Calculations on InScLa2N (P4/mmm, tetragonal) with optB88-vdW (remark: doubtful: it includes the strain energy of another functional's geometry) yield an energy of mixing from Sc3InN and La3InN in the Pm-3m structure of 81.80 meV/atom.
Calculations on orthorhombic lanthanum tantalate with DFT-HSE06 yield a calculated band gap of 5.0 eV.
Calculations on AlScCu2Se4 (I-42m, tetragonal) with DFT-PBEsol yield an elastic constant C13 of 59.74 GPa, an elastic constant C33 of 79.53 GPa, an elastic constant C44 of 15.38 GPa and a Poisson's ratio (Hill average) of 0.420.
With DFT-r2SCAN, we obtain for RbNaMgO2 (C2/c) (at 20 GPa) a volume of 13 Å³ per atom.
With PET-OMat-S (machine-learned potential), we obtain for YOs2Al2B (P4/mmm) a volume of 16 Å³ per atom.
With DFT-PBEsol, we obtain for Zr3HfCN2 (Imm2, orthorhombic) an elastic Debye temperature of 498.1 K.
With r²SCAN+D3(BJ), we obtain for Ti3SSe3Te2 (P3m1, trigonal) a density of states within about 0.2 eV of the Fermi level of 0.331 states/eV per atom.
With AM05, we obtain for CoSn (P21/m) (remark: doubtful: it includes the strain energy of another functional's geometry) an energy of formation of 0.0 eV per atom. As measured, CoSn (P6/mmm) has a formation enthalpy of -7 kcal/mol (298 K).
Calculations on In2BAs2Sb (Imm2, orthorhombic) with GW (G0W0 from r²SCAN) yield a calculated band gap of 0.7 eV.
Calculations on YScZn2 (P4/mmm) with DFT-PBEsol yield an energy of formation of -0.4 eV per atom.
Calculations on Cd3HgS2Te2 (P3m1) (+2% uniaxial strain along [0001], other dimensions held) with DFT-r2SCAN yield a lowest optical phonon at the zone centre (negative if imaginary) of 20.21 cm⁻¹.
Calculations on Au2Ti (I4/mmm, tetragonal) (under biaxial strain of +1.2% in the (100) plane) with DFT-PBEsol yield a lowest optical phonon at the zone centre (negative if imaginary) of 117.5 cm⁻¹.
Calculations on InPrSe2 (Amm2, orthorhombic) with PET-OMat-S (machine-learned potential) (remark: without LO-TO splitting) yield a top optical phonon of 188 cm⁻¹.
With r²SCAN+SOC, we obtain for Al2In4PSb5 (P3m1, trigonal) (remark: doubtful: the gap is so narrow that the bands may be crossed or inverted) a calculated smallest direct gap of 0.057 eV.
Calculations on platinum disulfide (P63mc, hexagonal) with r²SCAN+rVV10 yield a volume of 19 Å³ per atom. Experimentally, PtS2 (P-3m1) has a volume of 18.26 Å³/atom (diffraction).
Calculations on Ga3PtSc2 (P3m1, trigonal) with DFT-HSE06 yield an energy of formation of -0.9 eV per atom.